KBaHgSb (P-43m) | DFT-r2SCAN | hole effective mass mh* harmonically averaged over directions: 0.286 m0 | 50th-percentile optical transition energy: 2.154 eV | total energy with respect to the F-43m-ordered phase: 12.57 meV per atom
cubic Nb6AlGa (Pm-3, no. 200) | DFT-PBEsol | average DOS within approximately ±0.2 eV of the Fermi level: 1.437 states/eV per atom
rhombohedral Al4ZrTi2O12 (R-3, no. 148), +1.5% uniaxial strain along [11-20] | DFT-r2SCAN (remark: doubtful) | electron band mass: 2.71 m0
monoclinic C5H6O2 (P2_1/c, no. 14) | PET-OMAD-S+D3(BJ) (machine-learned potential) | volume per atom: 8.5 Å3/atom [measured: volume = 9.14 Å³/atom (163 K, diffraction)]
rhombohedral NbAl5 (R32, no. 155) | TM | computed band gap: 0.00 eV
AgGaSO (P1), P1 order with 55% unlike pairs | DFT-HSE06 (remark: doubtful: a label or description may not fit the structure that was computed) | strong-absorption onset (α = 10 μm⁻¹): 3.688 eV | reflectance at 589 nm: 17.10 % | index of refraction at 589 nm: 2.410 | optical extinction coefficient at a wavelength of 589 nm: 0.001 | index of refraction at 193 nm: 2.383 | optical extinction coefficient at a wavelength of 193 nm: 1.135
hexagonal strontium monoxide (P6_3/mmc, no. 194) | MS0 | computed band gap: 3.59 eV [measured: SrO (Fm-3m): band gap = 5.8 eV]
rhombohedral Bi2RuAlO6 (R-3, no. 148) | revTPSS | total magnetic moment per atom: 0.10 μB/atom
orthorhombic BT2 (Pnma, no. 62), +0.75% biaxial strain in the (100) plane | DFT-HSE06 | computed minimum direct band gap: 4.688 eV
trigonal plutonium(III) oxysulfide (P-3m1, no. 164), +0.8% uniaxial strain along [0001] | DFT-PBEsol | volume per atom: 16.5 Å3/atom [measured: unstrained Pu2O2S (P-3m1): volume = 18.13 Å³/atom (diffraction)]
Pb5CdSe3S3 (P4/mmm) | DFT-r2SCAN | lowest optical phonon frequency at Γ (imaginary shown as negative): -36.89 cm^-1
rhombohedral CaIn2GeO6 (R-3, no. 148), R-3 order with 20% unlike pairs | DFT-r2SCAN | energy per atom referenced to the R-3-ordered phase with 40% unlike pairs: -11.66 meV per atom
tetragonal tetraiodomethane (I-42m, no. 121), +1.6% uniaxial strain along [110], other dimensions held | B3LYP | computed band gap: 2.40 eV
USi3 (Pm-3m), +1% biaxial strain in the (001) plane | PET-OMat-S (machine-learned potential) (remark: without LO-TO splitting) | highest optical phonon frequency at Γ: 329 cm^-1
monoclinic VSn2S3Te2Se (Cm, no. 8), on the lattice of TaSn2S3Te2Se | rev-vdW-DF2 (remark: doubtful) | average DOS within approximately ±0.2 eV of the Fermi level: 0.539 states/eV per atom
trigonal Co2PtNi3 (P3m1, no. 156), -1.2% biaxial strain in the (0001) plane | MACE-MPA-0 (machine-learned potential) | volume per atom: 11.9 Å3/atom
C12H4F4Cl2O2 (P-1), at 4 GPa | r2SCAN+D3(BJ) (remark: without LO-TO splitting) | highest optical phonon frequency at Γ: 3250 cm^-1
trigonal MgCdS2 (P3m1, no. 156) | MACE-MPA-0+D3(BJ) (machine-learned potential) | volume per atom: 23.8 Å3/atom
tetragonal Sn2SO5 (P-42_1c, no. 114) | DFT-PBEsol | volume per atom: 16.9 Å3/atom
SrNiYTaO6 (F-43m) | DFT-PBEsol | total magnetic moment per atom: 0.20 μB/atom
tetragonal Zr5Te4 (I4/m, no. 87), +1.6% biaxial strain in the (001) plane | DFT-PBEsol (remark: doubtful: the k-mesh, or the interpolation on it, may be too coarse) | average DOS within approximately ±0.2 eV of the Fermi level: 0.616 states/eV per atom
monoclinic Al7N2P2As3 (Cm, no. 8) | DFT-PBEsol | longitudinal wave velocity of the polycrystalline aggregate: 6.848 km/s | polycrystalline shear wave velocity: 3.757 km/s | Debye temperature derived from elastic moduli: 478.4 K
C3H12GaN (R3m) | MVS (remark: doubtful) | hole effective mass mh* harmonically averaged over directions: 1.817 m0
Li2AgAsI6 (R-3), at 2 GPa | DFT-HSE06 | relative change in volume ΔV/V0: -8.161 %